| crystal | space group | system | method | calculated band gap E_g [eV] | lab value |
|---|---|---|---|---|---|
| MoSeTe | Pm | sheet, 2 layers | PBE+D3(BJ) | 1.00 | - |
| trigonal ordered Cd0.5Zn0.5Se | P3m1 | - | GLLB-SC | 1.61 | Cd0.5Zn0.5Se (alloy, F-43m): band gap 2.1 eV (experimental value quoted from Adachi's 2009 compilation) |